Lattice constant c: calculated and measured

ScMn6Sn6 (P6/mmm). Calculations give 8.948 Å with PBE and 8.795 Å with PBEsol. In the lab it is 8.989 Å and 8.961 Å (powder X-ray diffraction).

NiAs-type IrSn. Calculations give 5.595 Å with PBEsol, 5.647 Å with PBE and 5.636 Å with r²SCAN. Measurements give 5.567 Å (NiAs type, 298 K).

Na2PtC2 (P-3m1). Calculations give 5.185 Å with r²SCAN, 5.205 Å with PBE and 5.17 Å with PBEsol. Measurements give 5.205 Å (powder).

Bi2Te2S (R-3m). Calculations give 29.39 Å with PBE+D3(BJ). Measurements give 29.589 Å (tetradymite).

SrMg2FeH8 (P-3m1). Calculations give 6.58 Å with PBE. In the lab it is 6.581 Å (powder X-ray diffraction).

NaZrS2 (R-3m). Calculations give 20.3 Å with r²SCAN. Measurements give 20.477 Å (3-layer polytype, powder X-ray diffraction).

Lu5Ge3 (P63/mcm). Calculations give 6.189 Å with r²SCAN, 6.217 Å with PBE, 6.226 Å with PBE0, 6.234 Å with HSE06 and 6.107 Å with PBEsol. Measurements give 6.17 Å (hexagonal).

CaCu5-type LaCu5 (P6/mmm). Calculations give 4.075 Å with r²SCAN, 4.048 Å with PBEsol and 4.14 Å with PBE. In the lab it is 4.086 Å (CaCu5 type), 4.13 Å (D2d) and 4.11 Å (D2d).

Fe2As (P4/nmm). Calculations give 5.846 Å with PBE, 5.778 Å with PBEsol, 5.712 Å with LDA, 5.772 Å with r²SCAN and 6.129 Å with PBE0. In the lab it is 5.978 Å (295 K, powder X-ray diffraction).

TbGa2 (P6/mmm). Calculations give 3.986 Å with PBEsol. Experiment gives 4.095 Å (AlB2 type) and 4.015 Å (diffraction).

trirutile-type MgTa2O6. Calculations give 9.103 Å with LDA, 9.181 Å with PBEsol, 9.187 Å with PBE0, 9.191 Å with r²SCAN and 9.185 Å with HSE06. Measurements give 9.187 Å (trirutile) and 9.2 Å (tetragonal, FeTa2O6 type).

wurtzite ZnO (P63mc). Calculations give 5.358 Å with BLYP, 5.153 Å with LDA, 5.217 Å with PBEsol, 5.222 Å with HSE06 and 5.215 Å with r²SCAN. Experiment gives 5.206 Å and 5.2 Å.

K3TmV2O8 (P-3m1). Calculations give 7.662 Å with PBE+U. In the lab it is 7.609 Å (single crystal, 293 K, single-crystal X-ray diffraction).

LiPd2Tl (I4/mmm). Calculations give 7.552 Å with PBE. In the lab it is 7.318 Å (ternary variant of Al3Ti type).

TbGa6 (P4/nbm). Calculations give 7.549 Å with PBEsol. Measurements give 7.546 Å (Ga6Pu type).

ReNCl4 (I4). Calculations give 3.991 Å with rev-vdW-DF2 and 4.014 Å with r2SCAN+rVV10. In the lab it is 4.051 Å (crystal structure determination).